compound, method, result, experiment
NaCl-type YbS, OFR2, lattice constant a 5.493 Å, a = 5.68 Å
alpha-MnMoO4, r2SCAN0, lattice constant a 10.479 Å; lattice constant b 9.489 Å; lattice constant c 7.134 Å; cell angle β 106.19 degrees, "a = 10.469, b = 9.516, c = 7.143 Å (single crystal, single-crystal X-ray diffraction, on the paper's own axes)"
K2NiF4-type Ba2ZrS4, PBE, lattice constant a 4.996 Å; lattice constant c 15.806 Å, "a = 4.854, c = 15.911 Å (single crystal, 100 K, single-crystal X-ray diffraction)"
cubic CeO2, PBE+D3, lattice constant a 5.433 Å, a = 5.42 Å (fluorite)